BaVF6 (R-3m) / HSE (remark: doubtful) / calculated widest gap near the Fermi level 3.251 eV
TiV₂Si₆ (C222), neutral silicon vacancy defect (next to 5 Si, 1 Ti and 4 V), 36-atom cell, chemical potentials of the pure elements / r²SCAN / formation energy 2.66 eV
Fe₂Pt₃ (Fdd2), (010) slab, film 9.7 angstroms in thickness / MS-PBEl (remark: doubtful: it includes the strain energy of another functional's geometry) / surface energy 1.88 J/m²
SrScCuSSe₂ (Cmcm), (110) slab, film 11.2 angstroms in thickness / HSE / calculated smallest direct gap 2.195 eV
Ti3Pt (Pm-3n) / r²SCAN / lattice constant a 5.022 Å / density 8.878 g/cm³ / mean distance to the nearest neighbour 2.585 Å / mean distance from Ti to its 14 nearest neighbours 2.918 Å [experimental value: a = 5.031 Å (A15)]
Sc4Pt2CuZn (R-3m) / HSE (remark: doubtful: it includes the strain energy of another functional's geometry) / formation energy -0.92 eV per atom
Ca₄AuZn (P4/mmm) / GGA-PBEsol / volume 28.7 Å³ per atom
IrSbP (P2₁/c), (001) slab, film 5.8 angstroms in thickness / PET-OMat-S (machine-learned potential) / surface energy 1.10 J/m²
Ta₄Nb₄Cr₁₂CoNi₃ (C2/m) / GGA-PBEsol / formation energy -0.10 eV per atom
CsCeCuS3 (Cmcm) / HSE / lattice constant a 4.045 Å / lattice constant b 15.39 Å / lattice constant c 10.37 Å [experimental value: a = 4.024, b = 15.154, c = 10.353 Å (single crystal, 173 K, single-crystal X-ray diffraction, on the paper's own axes)]
Ru₂AgNi₃ (Pm) / r²SCAN / net magnetic moment 0.87 μB per atom
W₂Ir₅Pt (Amm2), neutral tungsten vacancy defect (site 2 of 2), 32-atom host supercell / LDA / density of states within about 0.4 eV of the Fermi level 0.593 states/eV per atom
copper, tin at a substitutional site, 1 of 27 replaced / r2SCAN+SOC (remark: doubtful: it includes the strain energy of another functional's geometry) / substitution energy 0.55 eV
CoAgAl (I4mm) / EV93 / density of states within about 0.2 eV of the Fermi level 0.487 states/eV per atom / mean Fermi velocity 4.302 10⁵ m/s
BaLaTi₂O₆ (P4/mmm), yttrium substitutional on barium, 1 of 4 replaced / r2SCAN+SOC / density of states within about 0.4 eV of the Fermi level 0.321 states/eV per atom
Ta₂CrC₃ (P3̄m1), hafnium substitutional on chromium, 1 of 8 replaced / r²SCAN / spin polarisation near the Fermi level 3.99 % / largest spin moment on one atom 2.399 μB
La₂LuScO₆ (P3m1), (112̄0) slab, film 7.4 angstroms in thickness / r²SCAN / electron affinity 0.89 eV
Rh3CuZn2, (010) film, about 13 Å thick ({110} on the underlying cubic axes), with Ni for the outermost Cu / r²SCAN / calculated band gap 0.00 eV
L12 CrPt3 (Pm-3m), Ca substituting for Cr, 1 in 8 / r²SCAN / substitution energy -0.68 eV
Ti₄Sn₂CP (P3̄m1), nitrogen substitutional on carbon, 1 of 4 replaced / TM (remark: doubtful: it includes the strain energy of another functional's geometry) / substitution energy -1.44 eV
Bi₂InS₄I (C2/m), (010) slab, film 3.9 angstroms in thickness / HSE / mean distance to the nearest neighbour 2.564 Å / distance between the film's outermost nuclei 3.045 Å / shortest distance between two atoms 2.450 Å
Sc₃Ni₄Ge₂Si₂ (Immm) / HSE / density of states within about 0.4 eV of the Fermi level 0.309 states/eV per atom
VNi2Ga (P4/mmm) / GAM / density of states within about 0.2 eV of the Fermi level 0.991 states/eV per atom / mean Fermi velocity 3.075 10⁵ m/s
Hf2AuSi2 (P4/mbm) / GGA-PBEsol / formation energy -0.72 eV per atom